According to r2SCAN, defect chalcopyrite zinc indium telluride has a lattice parameter a of 6.207 angstrom and a unit cell dimension c of 12.481 angstrom. Experimentally, it has a = 6.122, c = 12.24 Å (defect chalcopyrite, 298 K).
According to RPBE, RTP (RTP) has a lattice parameter a of 13.320 angstrom, a b-axis length of 6.687 angstrom and a unit cell dimension c of 10.777 angstrom. When RbTiO(PO4) (Pna21) is measured, a = 12.963, b = 6.503, c = 10.562 Å (293 K, diffraction, on the paper's own axes).
According to BLYP, cubic AlHfAu2 (space group Fm-3m) has a lattice parameter a of 6.729 angstrom. When it is measured, a = 6.55 Å (Cu2AlMn type, from two-phase alloy of this nominal composition, X-ray powder diffraction).
According to r²SCAN+D3, alpha-BiBO (space group C2) has a lattice parameter a of 7.187 angstrom, a b-axis length of 4.865 angstrom, a unit cell dimension c of 6.498 angstrom and a β of 104.89 degrees. Experimentally, it has a = 7.12, b = 4.995, c = 6.508 Å (four-circle X-ray diffraction, on the paper's own axes).
According to revPBE+D3, tetragonal Ti2Sm2O5S2 (space group I4/mmm) has a lattice parameter a of 3.808 angstrom and a unit cell dimension c of 22.988 angstrom. Experiment gives Ti2Sm2O5S2 (I4/mmm) a = 3.819, c = 22.964 Å (diffraction).
According to optB86b-vdW, tetragonal gold monoiodide (AuI) (space group P4_2/ncm) has a lattice parameter a of 4.261 angstrom and a unit cell dimension c of 14.075 angstrom. As measured, it has a = 4.36 Å (AuI type, tetragonal).
At the HSE06 level, orthorhombic lanthanum gallium oxide shows a lattice parameter a of 5.515 angstrom, a b-axis length of 7.787 angstrom and a unit cell dimension c of 5.505 angstrom. Experimentally, it has a = 5.49, b = 7.771, c = 5.523 Å (diffraction, on the paper's own axes).
According to vdW-DF-cx, cubic cerium hexaboride (CeB6) (space group Pm-3m) has a lattice parameter a of 4.108 angstrom. Measurements on it find a = 4.141 Å (cubic hexaboride).